Computed values

Within r²SCAN, MoNbAl6 (C2/m) is found to have a density of 4.741 g/cm³, a mean distance to the nearest neighbour of 2.685 Å, a lattice constant a of 9.227 Å, a lattice constant b of 3.888 Å, a lattice constant c of 7.493 Å and a β of the conventional cell of 114.0 °.
Within r²SCAN, BeOsGe (I4mm, tetragonal) is found to have a density of 12.40 g/cm³, a mean distance to the nearest neighbour of 2.487 Å, a lattice constant a of 3.051 Å, a lattice constant c of 7.823 Å and a mean distance from the Ge site to its 10 nearest neighbours of 2.550 Å.
Within PBEsol, SrGa5 (P6/mmm, hexagonal) is found to have a density of 5.958 g/cm³, a mean distance to the nearest neighbour of 2.798 Å, a lattice constant a of 4.552 Å, a lattice constant c of 6.774 Å and a mean distance from the Ga site to its first shell of neighbours of 3.022 Å.
Within r²SCAN, CaPdP (P6_3/mmc, hexagonal) is found to have a density of 4.936 g/cm³, a mean distance to the nearest neighbour of 2.610 Å, a lattice constant a of 4.061 Å, a lattice constant c of 8.362 Å and a mean distance from the Pd site to its 3 nearest neighbours of 2.344 Å.
Ba2ZrS2Se2 (I4/mmm) was studied in r²SCAN, where its density equals 4.757 g/cm³, its mean distance to the nearest neighbour equals 2.769 Å, its lattice constant a equals 4.993 Å, its lattice constant c equals 16.46 Å and its mean distance from the Zr site to its 6 nearest neighbours equals 2.569 Å.
Within PBEsol, Ca2GeS3 (P-3m1, trigonal) is found to have a density of 3.200 g/cm³, a mean distance to the nearest neighbour of 2.770 Å, a lattice constant a of 3.931 Å, a lattice constant c of 9.654 Å and a mean distance from the Ge site to its 6 nearest neighbours of 2.738 Å.
Au2ZnSnS4 (I-42m, tetragonal) was studied in r²SCAN, where its density equals 6.488 g/cm³, its mean distance to the nearest neighbour equals 2.405 Å, its lattice constant a equals 5.536 Å and its mean distance from the Au site to its 4 nearest neighbours equals 2.501 Å.
MgIn2SiO6 (R3, rhombohedral) was studied in r²SCAN, where its density equals 6.041 g/cm³, its mean distance to the nearest neighbour equals 1.891 Å, its lattice constant a equals 5.165 Å, its lattice constant c equals 13.49 Å and its mean distance from the Mg site to its 3 nearest neighbours equals 2.014 Å.
In the lab, CaBe2As2 (P-3m1) shows a = 3.876 Å (Guinier powder X-ray diffraction). CaBe2As2 (P-3m1, trigonal) was studied in PBEsol, where its density equals 3.991 g/cm³, its mean distance to the nearest neighbour equals 2.435 Å, its lattice constant a equals 3.851 Å, its lattice constant c equals 6.736 Å and its mean distance from the Be site to its 7 nearest neighbours equals 2.519 Å.
Within r²SCAN, TaW2Ge6 (C222, orthorhombic) is found to have a density of 11.81 g/cm³, a mean distance to the nearest neighbour of 2.633 Å, a lattice constant a of 4.898 Å, a lattice constant b of 8.422 Å, a lattice constant c of 6.711 Å and a mean distance from the W site to its 10 nearest neighbours of 2.747 Å.
Within PBEsol, Ca2CrO4 (I4/mmm, tetragonal) is found to have a density of 4.084 g/cm³, a mean distance to the nearest neighbour of 1.983 Å, a lattice constant a of 3.664 Å, a lattice constant c of 11.88 Å and a mean distance from the Ca site to its 9 nearest neighbours of 2.530 Å.
Within r²SCAN, HfAu6Ga (P4/mmm, tetragonal) is found to have a density of 16.60 g/cm³, a mean distance to the nearest neighbour of 2.876 Å, a lattice constant a of 6.171 Å, a lattice constant c of 3.758 Å and a mean distance from the Au site to its 12 nearest neighbours of 2.948 Å.
Within r²SCAN, YRh3Sn2 (P6mm) is found to have a density of 8.947 g/cm³, a mean distance to the nearest neighbour of 2.708 Å, a lattice constant a of 5.678 Å, a lattice constant c of 4.221 Å and a mean distance from the Y site to its 6 nearest neighbours of 2.958 Å.
Ga2AlPSb2 (P3m1, trigonal) was studied in r²SCAN, where its density equals 4.711 g/cm³, its mean distance to the nearest neighbour equals 2.508 Å, its lattice constant a equals 4.178 Å, its lattice constant c equals 10.28 Å and its mean distance from the Sb site to its 4 nearest neighbours equals 2.613 Å.
ZrZn2Si (P4/mmm, tetragonal) was studied in r²SCAN, where its density equals 6.585 g/cm³, its mean distance to the nearest neighbour equals 2.764 Å, its lattice constant a equals 3.908 Å, its lattice constant c equals 4.128 Å and its mean distance from the Zr site to its 12 nearest neighbours equals 2.816 Å.
Experiment gives Sr (P63/mmc) a density of 2.55 g/cm³ (hcp, 521 K, X-ray) and a = 4.28, c = 7.05 Å (β, hP2, above 213 °C). hexagonal close-packed Sr was studied in r²SCAN, where its density equals 2.549 g/cm³, its mean distance to the nearest neighbour equals 4.301 Å, its lattice constant a equals 4.301 Å, its lattice constant c equals 7.128 Å and its shortest distance from Sr to another atom equals 4.301 Å.
Within r²SCAN, Al2Te5 (I4/m) is found to have a density of 4.941 g/cm³, a mean distance to the nearest neighbour of 2.705 Å, a lattice constant a of 8.203 Å, a lattice constant c of 6.912 Å and a mean distance from Te to its 3 nearest neighbours of 2.834 Å.
Experiment gives SiAs (C2/m) a density of 3.76 g/cm³. Within r²SCAN, SiAs (I4mm, tetragonal) is found to have a density of 4.622 g/cm³, a mean distance to the nearest neighbour of 2.412 Å, a lattice constant a of 3.579 Å, a lattice constant c of 5.778 Å and a mean distance from the Si site to its 5 nearest neighbours of 2.543 Å.
Ca4Ru3IrGa2Si2 (Fmm2) was studied in r²SCAN, where its density equals 5.709 g/cm³, its mean distance to the nearest neighbour equals 2.607 Å, its lattice constant a equals 8.609 Å, its lattice constant b equals 8.611 Å, its lattice constant c equals 13.36 Å and its mean distance from Ir to its 4 nearest neighbours equals 2.466 Å.
Measurements on NaLaSe2 (R-3m) find a = 4.348, c = 20.79 Å (α-NaFeO2 type, hexagonal axes). NaLaSe2 (R-3m, rhombohedral) was studied in PBEsol, where its density equals 4.797 g/cm³, its mean distance to the nearest neighbour equals 3.005 Å, its lattice constant a equals 4.329 Å, its lattice constant c equals 20.47 Å and its mean distance from the Na site to its 6 nearest neighbours equals 3.069 Å.
Within r²SCAN, Cs2PdBr4 (I4/mmm, tetragonal) is found to have a density of 3.813 g/cm³, a mean distance to the nearest neighbour of 2.820 Å, a lattice constant a of 7.855 Å, a lattice constant c of 9.764 Å and a mean distance from the Cs site to its 8 nearest neighbours of 3.711 Å.
Within r²SCAN, CrRh (P4/mmm, tetragonal) is found to have a density of 10.21 g/cm³, a mean distance to the nearest neighbour of 2.607 Å, a lattice constant a of 2.623 Å, a lattice constant c of 3.664 Å and a mean distance from the Cr site to its 12 nearest neighbours of 2.612 Å.
Nb2Ru2CN3 (P2/m, monoclinic) was studied in r²SCAN, where its density equals 8.875 g/cm³, its mean distance to the nearest neighbour equals 2.108 Å, its lattice constant a equals 5.084 Å, its lattice constant b equals 2.969 Å, its lattice constant c equals 5.491 Å and its β of the conventional cell equals 93.68 °.
Within r²SCAN, Sr2Au2SSeF2 (P4mm, tetragonal) is found to have a density of 7.715 g/cm³, a mean distance to the nearest neighbour of 2.613 Å, a lattice constant a of 4.102 Å, a lattice constant c of 9.189 Å and a mean distance from the Au site to its 8 nearest neighbours of 2.833 Å.
ordered Zr0.25Ti0.75S2 (P1, triclinic) was studied in r²SCAN, where its density equals 3.647 g/cm³, its mean distance to the nearest neighbour equals 2.417 Å, its lattice constant a equals 5.968 Å, its lattice constant b equals 6.113 Å, its lattice constant c equals 6.215 Å and its mean distance from Ti to its 7 nearest neighbours equals 2.507 Å.
Ti6PdSn2 (P-62m, hexagonal) was studied in r²SCAN, where its density equals 6.458 g/cm³, its mean distance to the nearest neighbour equals 2.717 Å, its lattice constant a equals 7.575 Å, its lattice constant c equals 3.265 Å and its mean distance from the Pd site to its 6 nearest neighbours equals 2.553 Å.
Within HSE06, Au2Sc2SeS3 (Cm, monoclinic) is found to have a density of 5.228 g/cm³, a mean distance to the nearest neighbour of 2.371 Å, a lattice constant a of 8.147 Å, a lattice constant b of 8.153 Å, a lattice constant c of 7.465 Å and a β of the conventional cell of 122.4 °.
Within r²SCAN, Mg2Sn2SSe3 (Pmm2, orthorhombic) is found to have a density of 4.856 g/cm³, a mean distance to the nearest neighbour of 2.739 Å, a lattice constant a of 3.985 Å, a lattice constant b of 5.794 Å, a lattice constant c of 8.221 Å and a mean distance from the Mg site to its 6 nearest neighbours of 2.778 Å.
BeAg2SnTe4 (I-4) was studied in HSE06, where its density equals 5.848 g/cm³, its mean distance to the nearest neighbour equals 2.580 Å, its lattice constant a equals 6.352 Å, its lattice constant c equals 12.02 Å and its mean distance from Te to its nearest neighbour equals 2.450 Å.
Ba2PtAgN (P4/mmm, tetragonal) was studied in r²SCAN, where its density equals 7.606 g/cm³, its mean distance to the nearest neighbour equals 2.623 Å, its lattice constant a equals 5.804 Å, its lattice constant c equals 3.835 Å and its mean distance from the Pt site to its 2 nearest neighbours equals 1.917 Å.
NaPt2Te3 (R-3m, rhombohedral) was studied in HSE06, where its density equals 7.763 g/cm³, its mean distance to the nearest neighbour equals 2.699 Å, its lattice constant a equals 7.942 Å, its lattice constant c equals 18.70 Å and its mean distance from the Te site to its 3 nearest neighbours equals 2.638 Å.
Ti2N2Se (P-3m1, trigonal) was studied in r²SCAN, where its density equals 5.229 g/cm³, its mean distance to the nearest neighbour equals 2.164 Å, its lattice constant a equals 3.418 Å, its lattice constant c equals 6.363 Å and its mean distance from the Ti site to its 4 nearest neighbours equals 2.012 Å.